Computed values

[r²SCAN] PtAu in P4/mmm (remark: doubtful): enthalpy of mixing ΔH_mix with respect to pure Fm-3m platinum and Fm-3m gold = 72.05 meV per atom
[SevenNet-0 (machine-learned potential)] Al2In3PAs4 in R3m: ΔHf = -0.32 eV/atom
[vdW-DF-cx] TiMoSe2Te2 in P3m1, Br at the Se position (next to 3 Ti), 1 in 8: density of states within about 0.4 eV of the Fermi energy = 0.421 states/eV per atom
[PBEsol] ZrHfGeSiO8 in I-4: Hf2GeSiO8–Zr2GeSiO8 mixing energy (I-4 endmembers as reference) = 0.441 meV per atom
[PBE] Co-Ni-Al compound CoNi3Al4 in Im-3m, neutral B interstitial, 32-atom cell, from the pure elements (remark: doubtful: it includes the strain energy of another functional's geometry): energy of formation = 2.94 eV
[PBEsol] AgSe (silver selenide) in F-43m, neutral vacant Ag site, 32-atom cell: average nearest-neighbor outward relaxation at the defect site = -0.607 Å, maximum host-atom displacement = 0.607 Å
[PBE0@PBE] In4TeSeS2 in P3m1, neutral vacant Te site, 32-atom cell: computed largest Eg near the Fermi energy = 1.523 eV, computed gap between the highest occupied and lowest unoccupied levels = 1.523 eV
[PBEsol] inverse trirutile iron tellurate: density of states within about 0.4 eV of the Fermi energy = 0.469 states/eV per atom, electron spin polarization in an energy window around EF = -49.52 %, largest atomic spin magnetic moment = 1.054 μ_B; vs measured: ordered moment = 4.35 μB (for Fe, roughly, at 3 K, by neutron diffraction, on a polycrystal)
[MACE-MPA-0+D3(BJ) (machine-learned potential)] hafnium silicate (HfSiO4) in F-43m, (110) face, 5.8 Å film: surface energy per unit area = 0.49 J/m2
[PBEsol] CuPt-type GaInP2(11-20), 8.0 Å film: EA = 4.06 eV
[rev-vdW-DF2] chromium sulfide bromide (CrSBr) in Pmmn, free-standing 2D crystal, 2 layers: computed VBM–CBM gap = 0.34 eV; vs measured: CrSBr (Pmmn): optical gap = 1.33 eV (film, 3 layers, 4 K, micro-photoluminescence)
[PET-OMat-S (machine-learned potential)] B2 AlPd(110) in Pm-3m, 10.9 Å film: surface energy per unit area = 1.09 J/m2
[PBE] IrRhNiAl3 in P4mm, (110) surface, 8.4 Å film: density of states within about 0.2 eV of the Fermi energy = 0.423 states/eV per atom
[PW91] chalcopyrite copper gallium diselenide(110), 7.9 Å film: IP = 5.11 eV
[PBEsol] W4SeS7, neutral vacant S site (site 2 of 3) in a sheet, 36-atom cell: distance between the outermost atomic planes = 3.322 Å, average nearest-neighbor outward relaxation at the defect site = -0.020 Å, maximum host-atom displacement = 0.089 Å
[PBEsol] Ru-Co-Ni compound RuCoNi in P3m1, (11-20) face, 6.4 Å film: surface energy per unit area = 2.77 J/m2
[WC] Ge4S2SeTe, neutral Ge vacancy (next to 2 S and 1 Te) in a sheet, 32-atom cell, from the pure elements (remark: doubtful: it includes the strain energy of another functional's geometry): energy of formation = 0.59 eV
[PBEsol] D019 Co3Nb(0001), 4.1 Å film: density of states within about 0.2 eV of the Fermi energy = 1.962 states/eV per atom
[PBEsol] Ni4GeSi(100) in Pmn2_1, 5.6 Å film: vacuum work function = 4.92 eV
[MACE-MPA-0 (machine-learned potential)] SrCo2As2 (strontium cobalt arsenide) in I4/mmm: ΔHf = -0.62 eV/atom
[PET-OMat-S (machine-learned potential)] PbSi4Ge5 in I-4m2: volume = 23.9 A^3/atom
[PBE] In-Ga-Bi compound InGaBi2 in P4_2/nmc, (001) face, 9.9 Å film: average nearest-neighbor distance = 3.016 Å, slab thickness between the outermost nuclei = 8.487 Å, minimum distance between any two atoms = 2.992 Å
[HSE06@PBE] CuPt-ordered Ga2PAs: computed VBM–CBM gap = 1.83 eV; vs measured: Ga2PAs (alloy, F-43m): band gap = 2.0 eV (300 K)
[PBE+D3(BJ)] CuGaI4 in C2/m, sheet, 2 layers: distance between the outermost atomic planes = 10.14 Å, average interlayer spacing = 6.639 Å
[PW91] CsCl-type nickel monoaluminide: density of states within about 0.2 eV of the Fermi energy = 0.420 states/eV per atom, mean Fermi velocity ⟨vF⟩ = 7.015 10⁵ m/s
[LDA] thallium monoselenide (TlSe) in I4/mcm, (101) face, 5.2 Å film (remark: doubtful: the cells may differ in a second way, such as a distortion that only some of them made, so their differences needn't come from the stated change): surface energy per unit area = 0.35 J/m2
[PBEsol] SrSnS3 (strontium tin sulfide) in Pnma, In at the Sn position, 12.5% In (remark: doubtful): computed largest Eg near the Fermi energy = 0.512 eV
[LDA] BiSbBr6 in R3, Pb at the Bi position, 1 in 4 (remark: doubtful): net spin magnetisation per cell = 0.000 μ_B, largest atomic spin magnetic moment = 0.000 μ_B
[PBEsol] BiSbSe3 in Pnma: unit-cell parameter a = 11.64 Å, unit-cell parameter b = 4.044 Å, unit-cell parameter c = 11.43 Å, density ρ = 7.007 g/cc, average nearest-neighbor distance = 2.731 Å, minimum distance between any two atoms = 2.635 Å
[SCAN] B1 lead selenide: computed VBM–CBM gap = 0.58 eV; vs measured: band gap = 0.28 eV (direct)
[LDA] vanadium dioxide (VO2) in I4_1/amd: density ρ = 4.464 g/cc, average nearest-neighbor distance = 1.885 Å, average nearest-neighbor distance around V (CN = 6) = 1.892 Å; vs measured: VO2 (P21/c): density = 4.65 g/cm³ (specific gravity)
[r²SCAN] anti-K2NiF4-type Ca4P2O(100), 11.3 Å film: EA = 2.52 eV